Compound  Space group  System  Method  Result  observed
HfTa2C3 (hafnium tantalum carbide)  P-3m1, trigonal  -  PBEsol  unit cell dimension a 3.178 angstrom; cell parameter along the c axis 7.777 angstrom  -
TaNb2N3 (tantalum niobium nitride)  P-6m2, hexagonal  O replacing N (O_N) (next to 6 Nb), 16.7% O  r²SCAN  unit cell dimension a 2.940 angstrom; cell parameter along the c axis 8.733 angstrom; average distance from the impurity site to the 6 nearest atoms 2.290 angstrom; relative variation of the volume per atom 0.602 %  -
AlZr2N MAX phase  -  -  PBE  unit cell dimension a 3.254 angstrom; cell parameter along the c axis 14.40 angstrom; mass per unit volume 5.618 g/cm³; ⟨dNN⟩ 2.450 angstrom; minimum nearest-neighbour distance 2.271 angstrom  -
ordered GeS0.25Te0.75  Pm, monoclinic  -  r²SCAN  unit cell dimension a 7.063 angstrom; b-axis lattice constant 4.083 angstrom; cell parameter along the c axis 7.738 angstrom  -
MgGeAs2  I-42d  -  PBEsol  unit cell dimension a 5.974 angstrom; cell parameter along the c axis 11.06 angstrom; mass per unit volume 4.152 g/cm³; ⟨dNN⟩ 2.484 angstrom; minimum nearest-neighbour distance 2.440 angstrom  -
ordered In0.75Ga0.25As  R3m, rhombohedral  Cd replacing In (Cd_In) (site 3 of 3), 1 in 12  PBE  unit cell dimension a 4.284 angstrom; cell parameter along the c axis 42.27 angstrom; average distance from the impurity site to the 4 nearest atoms 2.634 angstrom; relative variation of the volume per atom -0.273 %  -
rutile-type SiO2  -  Ag replacing Si (Ag_Si), 1 in 8  PBE  unit cell dimension a 4.308 angstrom; cell parameter along the c axis 2.760 angstrom; average distance from the impurity site to the 6 nearest atoms 2.009 angstrom; relative variation of the volume per atom 6.107 %  -
ordered W0.5Mo0.5Se2  P-6m2, hexagonal  vanadium replacing W, 1 in 4  rev-vdW-DF2  unit cell dimension a 3.310 angstrom; cell parameter along the c axis 12.92 angstrom; average distance from the impurity site to the 6 nearest atoms 2.496 angstrom; relative variation of the volume per atom -0.673 %  -
ordered W0.25Mo0.75S2  Pmm2, orthorhombic  Se replacing S (Se_S) (site 4 of 4), 1 in 16  r2SCAN+D3(BJ)  unit cell dimension a 3.177 angstrom; b-axis lattice constant 12.40 angstrom; cell parameter along the c axis 5.503 angstrom; average distance from the impurity site to the 3 nearest atoms 2.519 angstrom; relative variation of the volume per atom 0.955 %  -
BaSr2Ti3O9  P4/mmm  -  r²SCAN  unit cell dimension a 3.942 angstrom; cell parameter along the c axis 11.82 angstrom  -
Al2CS  R3m, rhombohedral  -  PBEsol  unit cell dimension a 3.403 angstrom; cell parameter along the c axis 18.90 angstrom; mass per unit volume 2.577 g/cm³; ⟨dNN⟩ 2.012 angstrom; minimum nearest-neighbour distance 1.833 angstrom  -
AgBiCr2O8 (silver bismuth chromium oxide)  I-4, tetragonal  -  PBEsol  unit cell dimension a 5.042 angstrom; cell parameter along the c axis 11.54 angstrom; mass per unit volume 6.211 g/cm³; ⟨dNN⟩ 1.792 angstrom; average distance between Cr and its 4 nearest neighbours 1.661 angstrom  a = 5.106, c = 11.909 Å (diffraction)
AgSb2AlSe5  P3m1, trigonal  -  rev-vdW-DF2  unit cell dimension a 3.948 angstrom; cell parameter along the c axis 15.82 angstrom; mass per unit volume 6.014 g/cm³; ⟨dNN⟩ 2.738 angstrom; average layer spacing d_avg 15.82 angstrom  -
ZrNbC2  R-3m  -  PBE  unit cell dimension a 3.240 angstrom; cell parameter along the c axis 15.94 angstrom  -
LiGdSe2  R-3m  Zr substituting for Gd, 1 in 7  PBEsol  unit cell dimension a 4.011 angstrom; cell parameter along the c axis 19.11 angstrom; average distance from the impurity site to the 6 nearest atoms 2.724 angstrom; relative variation of the volume per atom -2.203 %  -
ordered Hf0.75Zr0.25O2  I-42m, tetragonal  -  PBEsol  unit cell dimension a 5.048 angstrom; cell parameter along the c axis 10.30 angstrom  -